1. trigonal InGaSb2 [P3m1, #156]: DFT-PBEsol (remark: without LO-TO splitting) highest optical phonon frequency at Γ 204 cm-1
2. cubic Pb2HfSnO6 [Fm-3m, #225]: SCAN atomic volume 13.6 Å3/atom
3. AlAg [P4/nmm]: PET-OMat-S (machine-learned potential) atomic volume 17.0 Å3/atom; vs expt.: AlAg (R-3m): volume = 17.18 Å³/atom (diffraction)
4. tetragonal Sr3Hf2SnO9 [P4/mmm, #123], at 5 GPa: DFT-PBE atomic volume 13.7 Å3/atom
5. PtPd [P4/mmm], on the lattice of PtAu: DFT-PBE bulk modulus 129 GPa
6. tetragonal WRu [P4/mmm, #123]: DFT-PBEsol atomic volume 14.4 Å3/atom
7. orthorhombic Na3FeP2 [Ibam, #72]: DFT-PBE highest spin moment of any atom 2.640 μ_B
8. trigonal GaAlN2 [P3m1, #156], (0001) plane strained biaxially by +1.2%: DFT-PBE εzz (z normal to the (0001) plane) -0.476 %
9. tetragonal YTaO4 [I-4m2, #119]: DFT-r2SCAN calculated smallest direct gap 3.547 eV; vs expt.: YTaO4 (C2/c): band gap = 5.0 eV (transmittance)
10. Cd3HgS3Se [P3m1]: DFT-PBE (remark: doubtful: the gap is so narrow that the bands may be inverted) hole eff. mass (directional harmonic avg.) 0.146 m₀
11. Sc3InO6 [R3]: DFT-r2SCAN calculated band-gap energy 4.42 eV
12. trigonal Cd2AsCl [P3m1, #156], (0001) plane strained biaxially by -3.6%: DFT-PBE (remark: without LO-TO splitting) highest optical phonon frequency at Γ 231 cm-1
13. rhombohedral AgPd3Zn4 [R-3m, #166], at 6 GPa: DFT-r2SCAN DOS within ~0.2 eV of EF 0.341 states/eV per atom
14. PtSi [P63/mmc], at 12 GPa: DFT-r2SCAN atomic volume 15.0 Å3/atom; vs expt.: PtSi (Pnma) at ambient pressure: volume = 14.95 Å³/atom (diffraction)
15. trigonal KPtS6I [P312, #149], (10-10) plane strained biaxially by +0.75%: DFT-PBEsol energy relative to the unstrained structure 0.267 meV per atom, mean in-plane stress σ∥ (positive = tensile) 0.237 GPa
16. BeAu2 [I4/mmm]: DFT-PBE wavenumber of the lowest-lying optical phonon at the Brillouin zone centre (negative if imaginary) 48.24 cm-1